TiNbO4 (space group I-4m2, tetragonal) by DFT-PBEsol -> volume per atom 12.1 Å³ per atom
HfS2 (space group Fm-3m, cubic) by DFT-PBEsol -> volume per atom 19.3 Å³ per atom
Mg2ScGa3O8 (space group Cm, monoclinic), biaxial ε∥ = +1.5%, (001) plane by MACE-MPA-0+D3(BJ) (machine-learned potential) -> volume per atom 11.2 Å³ per atom
ZnHgSSe (space group R3m, rhombohedral), +1% strain applied along the [11-20] axis by Stillinger-Weber (force field) -> volume per atom 24.1 Å³ per atom
AgNaCl2 (space group R-3m, rhombohedral) by DFT-PBEsol -> volume per atom 21.1 Å³ per atom
PtAu (space group P-6m2, hexagonal), biaxial ε∥ = +2.25%, (0001) plane by revPBE -> volume per atom 17.6 Å³ per atom
CsCuCl3 (space group P6_3/mmc, hexagonal), at a pressure of 1 GPa by DFT-PBEsol (remark: doubtful) -> volume per atom 24.2 Å³ per atom; vs experiment: CsCuCl3 (P6122) at ambient pressure: volume = 26.94 Å³/atom (diffraction)
ordered Ge0.3Si0.7 (space group R3m, rhombohedral) by DFT-PBEsol -> volume per atom 20.9 Å³ per atom
Sr2HfRuO6 (space group C2/m, monoclinic), biaxial ε∥ = +1%, (100) plane by MACE-MPA-0 (machine-learned potential) -> volume per atom 13.4 Å³ per atom
YScSi2O7 (space group C2/m), C2 order with 67% unlike pairs by MACE-MPA-0 (machine-learned potential) -> volume per atom 12.6 Å³ per atom
ordered Ga1.5Al0.5O3 (space group R3, rhombohedral), biaxial ε∥ = +0.8%, (0001) plane by r²SCAN+D4 -> volume per atom 9.4 Å³ per atom
ScSbSe2Te (space group R3m, rhombohedral) by r²SCAN+rVV10 -> volume per atom 27.4 Å³ per atom
SnSb (space group P4/mmm, tetragonal), +0.75% strain applied along the [110] axis by DFT-r2SCAN -> volume per atom 28.9 Å³ per atom; vs experiment: unstrained SnSb (Fm-3m): volume = 28.79 Å³/atom (diffraction)
HfTi7Si7Ge (space group Pm, monoclinic), at a pressure of 3 GPa by DFT-r2SCAN -> volume per atom 14.9 Å³ per atom
Ni2Cu3 (space group C2/m, monoclinic), biaxial ε∥ = -4.5%, (001) plane by DFT-r2SCAN -> volume per atom 10.6 Å³ per atom
Ga2NP (space group P-6m2) by PBE+D3(BJ) (remark: doubtful) -> volume per atom 17.1 Å³ per atom